Compound & Space group & Method & Remark & E$_{form}$ [eV atom⁻¹] & experimental value \\
\hline
tetragonal PbCdS$_2$ & #140 & r²SCAN & - & -0.60 & - \\
orthorhombic Sn$_2$ZnO$_3$ & #67 & LDA & - & -1.29 & - \\
monoclinic ScLaO$_3$ & #15 & PBEsol & - & -3.63 & - \\
orthorhombic RuMnO$_4$ & #65 & LDA & doubtful: it includes the strain energy of another functional's geometry & -1.73 & - \\
rhombohedral Hf$_3$Si$_3$N$_8$ & #146 & PBE & doubtful: it includes the strain energy of another functional's geometry & -1.28 & - \\
rhombohedral Ti$_4$Hf$_2$C$_5$ & #166 & AM05 & doubtful: it includes the strain energy of another functional's geometry & -0.68 & - \\
monoclinic Li$_2$SO$_3$ & #9 & LDA & doubtful & -2.09 & Li2SO3 (phase not stated): formation enthalpy -281.3 kcal/mol, or -2.033 eV/atom (298 K) \\
monoclinic Ti$_3$Mo$_3$Ge$_5$ & #8 & PBE & - & 0.03 & - \\
trigonal ordered CdS$_{0.5}$Te$_{0.5}$ & #156 & PBE & - & -0.50 & - \\
Pb2ZrSnO6 & P4mm & PBEsol & doubtful: it includes the strain energy of another functional's geometry & -1.97 & - \\
monoclinic Ir$_2$PtNiSi$_4$ & #6 & optB88-vdW & doubtful: it includes the strain energy of another functional's geometry & -0.57 & - \\
tetragonal Au$_2$Cu$_2$SnSb & #107 & PBEsol & - & -0.08 & - \\
rhombohedral PbCdF$_4$ & #166 & PBE & - & -2.27 & - \\
tetragonal CaOsS$_3$ & #140 & PBE & - & -0.66 & - \\
trigonal InBPAs & #156 & r²SCAN & doubtful: it includes the strain energy of another functional's geometry & 0.10 & - \\
orthorhombic YTaO$_4$ & #65 & SevenNet-0 (machine-learned potential) & - & -3.18 & YTaO4 (M' monoclinic, P2/c): formation enthalpy -2067 kJ/mol (powder, 298 K, oxide melt solution calorimetry with literature oxide enthalpies) \\
tetragonal Cu$_9$InSnSb & #99 & PBE & - & 0.06 & - \\
orthorhombic ordered TiSi$_{0.75}$Ge$_{0.25}$ & #65 & PET-OMAD-S (machine-learned potential) & - & -0.60 & - \\
Si5C3 & P-43m & PBEsol & - & 0.16 & - \\
tetragonal Eu$_2$Os$_3$Tl$_{10}$ & #127 & PBE+U & - & 0.39 & - \\
rhombohedral CaPbF$_4$ & #166 & WC & - & -3.37 & - \\
monoclinic Rh$_3$Al$_4$ & #8 & MACE-MPA-0 (machine-learned potential) & - & -0.77 & - \\
orthorhombic Ir$_2$NiSi$_6$ & #71 & LDA & doubtful: it includes the strain energy of another functional's geometry & -0.53 & - \\
CoNiSiS4 & Cm & PBEsol & - & -0.53 & - \\